First-principles data

mixed-valence perovskite AuCsCl3 was studied in PBEsol, where its volume equals 29.0 A^3/atom. When it is measured, the volume is 30.49 Å³/atom (diffraction).
Within PBEsol, hexagonal close-packed lutecium is found to have a density of states within about 0.2 eV of the Fermi energy of 1.627 states/eV per atom, a polycrystalline shear modulus in the Voigt-Reuss-Hill approximation of 35.95 GPa, an E_VRH of 87.06 GPa, an elastic stiffness coefficient c11 of 99.73 GPa, an elastic stiffness coefficient c12 of 29.24 GPa and an elastic stiffness coefficient c13 of 23.16 GPa. As measured, it has a shear modulus of 27.1 GPa, a Young's modulus of 69.4 GPa (polycrystal, 300 K), a C11 of 86.2 GPa (single crystal), a C12 of 32 GPa (single crystal, ultrasonic) and a C13 of 28.3 GPa (hcp, single crystal, 77.2 K).
CaGaSiH (space group P3m1) was studied in PET-OMAD-S (machine-learned potential), where its B_0 equals 56 GPa.
Within PBEsol, AlInPAs (space group P3m1, #156) (+0.75% isotropic strain within the (0001) plane) is found to have a lattice parameter a of 4.106 Å, a lattice constant c of 6.666 Å, a volumetric mass density of 4.225 g/cm^3, an average nearest-neighbor distance of 2.441 Å, a minimum distance from Al to its nearest neighbors of 2.369 Å and a longest Al–X distance (X = first-shell neighbor) of 2.494 Å.
InBPSb (space group R3m, #160) was studied in r2SCAN+rVV10, where its transverse elastic wave velocity in the polycrystal equals 3.031 km/s and its Debye temperature derived from elastic moduli equals 358.8 K.
hcp hafnium metal (space group P6_3/mmc, #194) was studied in PBEsol, where its lattice parameter a equals 3.160 Å, its lattice constant c equals 4.997 Å, its volumetric mass density equals 13.72 g/cm^3, its average nearest-neighbor distance equals 3.094 Å, its minimum distance from Hf to its nearest neighbors equals 3.094 Å and its longest Hf–X distance (X = first-shell neighbor) equals 3.160 Å. In the lab, Hf (P63/mmc) shows a = 3.197, c = 5.057 Å (alpha, close-packed hexagonal) and a density of 13.31 g/cm³ (α, hexagonal, 293 K).
In2Na2Se3S (space group Cm, #8) was studied in PBEsol, where its polycrystalline shear modulus in the Voigt-Reuss-Hill approximation equals 26.29 GPa, its E_VRH equals 65.74 GPa, its highest phonon frequency at q = 0 for the cell used in the calculation equals 239.1 cm-1, its enthalpy of mixing ΔH_mix from the R-3m end members NaInS2 and NaInSe2 equals 6.129 meV/atom, its Poisson's ratio from the Hill-averaged bulk and shear moduli equals 0.251 and its longitudinal wave velocity of the polycrystalline aggregate equals 4.010 km/s.
cubic SrF2 (space group Fm-3m) (at 15 GPa) was studied in GW (G₀W₀@PBE), where its calculated band gap equals 11.01 eV.
Within PBEsol, antifluorite dipotassium telluride (under 3 GPa pressure) is found to have a polycrystalline shear modulus in the Voigt-Reuss-Hill approximation of 5.92 GPa, an E_VRH of 16.53 GPa, an elastic stiffness coefficient c11 of 35.04 GPa, an elastic stiffness coefficient c12 of 22.84 GPa and an elastic stiffness coefficient c44 of 5.80 GPa.
Within PBEsol, YTlTe2 (space group R-3m, #166) is found to have a volumetric mass density of 6.933 g/cm^3, an average nearest-neighbor distance of 3.141 Å, a lattice parameter a of 4.356 Å, a lattice constant c of 23.99 Å and a mean distance between the thallium site and the 6 closest atoms of 3.374 Å. In the lab, YTlTe2 (R-3m) shows a density of 6.49 g/cm³ (α-NaFeO2 type, X-ray density) and a = 4.47, c = 24.32 Å (α-NaFeO2 type).
Within PBEsol, ordered SnSb0.75As0.25 (space group Pm-3m, #221) (remark: doubtful) is found to have a Debye temperature derived from elastic moduli of 216.4 K.
caesium magnesium bromide (space group P6_3/mmc, #194) was studied in PBEsol, where its volume equals 32.0 A^3/atom.
MgAl2O4 spinel (space group Fd-3m) was studied in HSE06@PBE, where its calculated band gap equals 7.08 eV.
HfIr3 (space group Pm-3m) (+1.2% biaxial strain in the (001) plane) was studied in PBEsol, where its volumetric mass density equals 20.52 g/cm^3, its average nearest-neighbor distance equals 2.774 Å, its minimum distance from Ir to its nearest neighbors equals 2.774 Å, its longest Ir–X distance (X = first-shell neighbor) equals 2.808 Å and its strain perpendicular to the (001) plane equals -1.231 %.
Within r2SCAN, wurtzite zinc monosulfide is found to have a reciprocal of the direction-averaged inverse hole effective mass of 0.481 m₀. When it is measured, the hole mass is 1.4 m_e (along c, top).
Within PBEsol, HInO2 (space group Pmn21) (remark: doubtful; without LO-TO splitting) is found to have a highest phonon wavenumber at q = 0 (without LO–TO splitting) of 1857 cm-1.